tungsten titanium oxide WTiO4 (Cmmm), under biaxial strain of -2% in the (010) plane by r²SCAN => density of electronic states g(E) within roughly 0.2 eV on either side of the Fermi level 0.561 states/eV per atom
hexagonal SnTi3, [11-20]–[0001] shear strain: +4.5% by GGA-PBE => density of electronic states g(E) within roughly 0.2 eV on either side of the Fermi level 1.036 states/eV per atom
GeSiW (I4mm), [100]–[001] shear strain: +2.25% by LDA (VWN) => density of electronic states g(E) within roughly 0.2 eV on either side of the Fermi level 0.174 states/eV per atom, average Fermi velocity 4.865 10⁵ m/s
bismuth ruthenium iron oxide Bi2RuFeO6 (R3), under biaxial strain of +2% in the (0001) plane by GGA-PBE (remark: doubtful: the average over energy may be far from the value at the Fermi level itself, and can even change the other way) => density of electronic states g(E) within roughly 0.2 eV on either side of the Fermi level 0.617 states/eV per atom
rubidium manganese telluride RbMnTe2 (I-4m2), under biaxial strain of +3% in the (100) plane by GGA-PBE => density of electronic states g(E) within roughly 0.2 eV on either side of the Fermi level 0.440 states/eV per atom, average Fermi velocity 3.593 10⁵ m/s, spin polarization near the Fermi level 99.90 %, largest atomic spin magnetic moment 3.792 μB, E(ε) − E(0) 6.270 meV per atom, mean biaxial stress (tension positive) 1.075 GPa
ordered Zr0.5Ti0.5Si2 (Amm2), under biaxial strain of -1.2% in the (100) plane by LDA => density of electronic states g(E) within roughly 0.2 eV on either side of the Fermi level 0.227 states/eV per atom, E(ε) − E(0) 3.764 meV per atom, mean biaxial stress (tension positive) -3.423 GPa
ruthenium cobalt nickel silicide RuCoNiSi6 (P3m1), at 20 gigapascals by GGA-PBE => density of electronic states g(E) within roughly 0.2 eV on either side of the Fermi level 0.306 states/eV per atom
tantalum tungsten nitride TaWN2 (P3m1), uniaxial [0001] strain of +2% by SCAN => density of electronic states g(E) within roughly 0.2 eV on either side of the Fermi level 0.763 states/eV per atom, average Fermi velocity 2.622 10⁵ m/s, E(ε) − E(0) 4.998 meV per atom, axial stress under uniaxial loading (tensile positive) 6.381 GPa
AuCu3-type LaPd3 by RPBE => density of electronic states g(E) within roughly 0.2 eV on either side of the Fermi level 0.255 states/eV per atom, average Fermi velocity 7.292 10⁵ m/s
CaCu5-type Co5La by r²SCAN => density of electronic states g(E) within roughly 0.2 eV on either side of the Fermi level 1.333 states/eV per atom, spin polarization near the Fermi level -77.95 %, largest atomic spin magnetic moment 1.754 μB [measured: ordered moment 1.76 μB (for Co, 293 K, time-of-flight neutron powder diffraction)]
L11 CoPt (R-3m) by GGA-PBE => density of electronic states g(E) within roughly 0.2 eV on either side of the Fermi level 1.086 states/eV per atom, average Fermi velocity 3.856 10⁵ m/s, spin polarization near the Fermi level -65.89 %, largest atomic spin magnetic moment 1.895 μB, total energy with respect to the CsCl structure type -123.3 meV per atom [measured: CoPt (CuAuI type, P4/mmm): ordered moment 1.6 μB (for Co, ordered)]
body-centered cubic niobium metal, at 3 gigapascals by GGA-PBEsol => density of electronic states g(E) within roughly 0.2 eV on either side of the Fermi level 1.464 states/eV per atom, average Fermi velocity 5.800 10⁵ m/s, Drude ħω_p (rms average over x, y and z) 9.552 eV, ρ × λ (directional average) 3.795 10⁻¹⁶ Ω m² [measured: Nb (Im-3m) at ambient pressure: plasma energy 7.91 eV (from infrared Drude fit, optical), product of resistivity and mean free path 3.72 10⁻¹⁶ Ω m² (the material constant of Mayadas et al.)]